DFT results

| Compound | Space group | Method | Calculated E_gap [eV] | experiment |
|---|---|---|---|---|
| P4O7S | Cm | hybrid DFT (HSE06) | 5.2 | - |
| beta-Ag3VO4 | - | hybrid DFT (HSE06) | 2.0 | - |
| PbLaSbO6 | No. 149 | DD-r2SCANH with spin-orbit coupling | 4.7 | - |
| Ba2Mg2SeS3 | Cm | hybrid DFT (HSE06) | 3.1 | - |
| AgSCN | No. 186 | hybrid DFT (HSE06) | 3.4 | AgSCN (C2/c): band gap = 3.4 eV (powder, nanostructure, diffuse reflectance) |
| ThZnPN | No. 129 | DD-r2SCANH with spin-orbit coupling | 1.1 | - |
| CdZn(SCN)4 | No. 5 | DD-r2SCANH with spin-orbit coupling | 7.4 | - |
| PdICl | No. 14 | hybrid DFT (HSE06) | 1.8 | - |
| Ca2AsCl | No. 166 | hybrid DFT (HSE06) | 2.0 | - |
| TaGe2 | No. 139 | r2SCAN+rVV10 | 0.0 | TaGe2 (C40, P6222): band gap = 0 eV (a metal, no gap) |
| Rb2H2TeSe | Pm | DD-RSH-CAM with spin-orbit coupling | 4.2 | - |
| PbPtCl6 | No. 166 | hybrid DFT (HSE06) | 2.6 | - |
| CsLiCl2 | No. 129 | DD-RSH-CAM with spin-orbit coupling | 8.8 | - |
| Li2WO4 | No. 13 | hybrid DFT (HSE06) | 4.9 | Li2WO4 (R-3): optical gap = 4.1 eV (direct allowed Tauc fit, UV-Vis Kubelka-Munk Tauc plot) |
| LiRu3Al4 | No. 47 | DFT (r2SCAN) | 0.0 | - |
| YPtSb | F-43m | r2SCAN+rVV10 | 0.6 | band gap = 0.16 eV (high-temperature resistivity) |
| Al2TeS4 | No. 87 | an optimally tuned hybrid with spin-orbit coupling | 2.9 | - |
| Sb2Se2ICl | No. 31 | hybrid DFT (HSE06) | 1.9 | - |
| ScTiBe2Ge2 | No. 194 | DFT (r2SCAN) | 0.0 | - |
| Li(NH3)NO3 | P1 | vdW-DF3-opt2 | 3.3 | - |
| K2SnGeSb2 | No. 160 | hybrid DFT (HSE06) | 0.6 | - |
| K2O | P-62m | DD-r2SCANH | 5.2 | - |
| WOBr3 | No. 5 | r2SCANh | 1.3 | - |
| WNiSi | No. 63 | DFT (r2SCAN) | 0.0 | - |
| Hf4NiP2Te2 | No. 164 | r2SCAN+rVV10 | 0.0 | - |
| Zn3Si2S3 | No. 160 | hybrid DFT (HSE06) | 1.1 | - |
| CsAuS | No. 63 | hybrid DFT (HSE06) | 2.8 | - |
| Rb2Bi2Cl5F3 | No. 38 | hybrid DFT (HSE06) | 4.8 | - |
| Li2TlO(OH) | No. 38 | hybrid DFT (HSE06) | 1.2 | - |
| KAlAsH | No. 156 | hybrid DFT (HSE06) | 3.0 | - |
| RbLiCl2 | No. 122 | hybrid DFT (HSE06) | 6.3 | - |
| BiAuO2 | No. 11 | DFT (r2SCAN) | 1.3 | - |